We ran PBEsol+SOC on AuCoO2 (R-3m) (remark: doubtful: the gap is so narrow that the bands may be crossed or inverted) and found that its computed bandgap is 0.0 eV.

We ran GGA-PBEsol on Nb2RuIrO8 (Imm2) (+0.5% biaxial strain in the (001) plane) and found that its magnetic moment per atom is 0.1 μ_B/atom.

When Cd4OTe3 (P3m1) is calculated with GGA-PBEsol (remark: without LO-TO splitting), the maximum zone-center phonon frequency (no LO-TO splitting) is 450 cm⁻¹.

We ran PBEsol+DMFT on AsPdRu (F-43m) and found that its long-time d-shell moment in the paramagnet (maximum over sites) is 0.123 μ_B, its largest instantaneous d-electron local moment is 1.510 μ_B and its mass enhancement m*/m is 1.183.

We ran GGA-PBEsol on Mn3Zn11 (Immm) (-2% biaxial strain in the (001) plane) and found that its density of states N(E) averaged over approximately EF ± 0.4 eV is 0.506 states/eV per atom, its spin polarisation near the Fermi level is -26.30 %, its maximum local spin moment is 3.190 μ_B, its E(ε) − E(0) is 7.124 meV per atom and its mean in-plane stress σ∥ (positive = tensile) is -4.345 GPa.

When Hf3NP (Cmcm) is calculated with r²SCAN, the lattice constant a is 3.374 Å, the lattice constant b is 10.97 Å, the unit-cell edge length c is 8.296 Å, the crystallographic density Dx is 12.56 g/cm^3 and the average nearest-neighbor distance ⟨dNN⟩ is 2.314 Å.

When Ge2Ir5Ni2Si2 (P3m1) is calculated with r²SCAN, the crystallographic density Dx is 13.84 g/cm^3, the average nearest-neighbor distance ⟨dNN⟩ is 2.477 Å, the lattice constant a is 4.059 Å, the unit-cell edge length c is 10.76 Å and the average Ir-site bond length (first coordination sphere) is 2.693 Å.

We ran GGA-PBEsol on CdGa2S2Se2 (P1) (remark: without LO-TO splitting) and found that its maximum zone-center phonon frequency (no LO-TO splitting) is 341 cm⁻¹.

When Co3IrNi2Ta2 (Cmmm) is calculated with HSE, the heat of formation is -0.3 eV atom⁻¹.

When BiCl6Tl (R-3m) is calculated with r²SCAN (remark: doubtful), the hole effective mass (harmonic mean over directions) is 2.025 m_e.

We ran HSE on 36H-CSi (+1% biaxial strain in the (0001) plane) and found that its computed bandgap is 2.7 eV. In experiments on unstrained CSi (phase not stated), the band gap is 2.9 eV.

When CdAl2Te4 (P-42m) is calculated with mBEEF, the electron band mass is 0.18 m_e.

We ran SevenNet-0 (machine-learned potential) on BiKMg2RbSb (Aem2) and found that its aggregate shear-wave velocity VS is 1.539 km s⁻¹ and its Debye temperature from elastic wave velocities is 154.9 K.

When MoTe4Ti (P2/m) (on the lattice of HfTiTe4) is calculated with GAM, the magnetic moment per atom is 0.4 μ_B/atom.

When Fe3PtSi4 (R3) is calculated with rMS-RPBEl, the magnetic moment per atom is 0.3 μ_B/atom.

When BaCo2O3 (Cmmm) is calculated with PET-OMat-S (machine-learned potential), the average volume per atom is 15 A^3/atom.

We ran GGA-PBEsol on AgF6Ru (R-3) (+2.4% uniaxial strain along [0001], other dimensions held) (remark: doubtful) and found that its hole effective mass (harmonic mean over directions) is 3.563 m_e.

We ran vdW-DF-cx on Bi2S4Sr (R-3m) (remark: doubtful: it includes the strain energy of another functional's geometry) and found that its heat of formation is -1.0 eV atom⁻¹.

When GeNaP (P6_3mc) is calculated with HLE16, the electron band mass is 0.34 m_e.

When CoFe (Pnma) is calculated with LDA, the magnetic moment per atom is 2.1 μ_B/atom. When CoFe (Pm-3m) is measured, the net moment is 2.42 μB/atom (at room temperature, by vibrating sample magnetometry, on an annealed powder).

We ran LDA on wurtzite Si0.5Ge0.5 (P6_3mc) and found that its Debye temperature from elastic wave velocities is 469.5 K.

We ran GAM on CCl6Sr6Te (P4/mmm) and found that its compression modulus is 30 GPa.

When CsS2Sc (P6_3/mmc) (at 1.5 GPa) is calculated with DD-RSH-CAM, the computed minimum direct band gap is 4.192 eV.

When Li3CuCl4 (R3m) is calculated with PET-MAD-S 1.6+D3(BJ) (machine-learned potential), the average volume per atom is 20 A^3/atom.

When Al3AsN2 (Cmc2_1) is calculated with GGA-PBEsol, the electron band mass is 0.33 m_e.

We ran GGA-PBEsol on WZr3 (Immm) and found that its compression modulus is 115 GPa.

When AgCNi2Ru (P4/mmm) (on the lattice of MgRuNi2C) is calculated with HSE (remark: doubtful), the magnetic moment per atom is 0.2 μ_B/atom.

We ran GGA-PBEsol on CuFeHf4P2 (Pm) and found that its computed bandgap is 0.0 eV.

When In4GaP3As2 (Imm2) is calculated with GGA-PBEsol (remark: doubtful: the gap is so narrow that the bands may be crossed or inverted), the computed minimum direct band gap is 0.147 eV.

We ran PET-MAD-S 1.6 (machine-learned potential) on C6NbSi5 (P-4m2) and found that its compression modulus is 195 GPa.

We ran WC on AuRuSr2Zn6 (C2/m) and found that its heat of formation is -0.1 eV atom⁻¹.

When Cr3O8Sn (P2) is calculated with HSE, the maximum local spin moment is 2.266 μ_B.